{"compound": "KHgP", "space_group": "P63/mmc", "method": "r²SCAN+rVV10", "mean atomic volume [Å^3/atom]": 26.9}
{"compound": "monoclinic K2TeBr6", "space_group": "P21/c", "method": "HSEsol", "mean atomic volume [Å^3/atom]": 33.9, "expt.": "volume 33.61 Å³/atom (diffraction)"}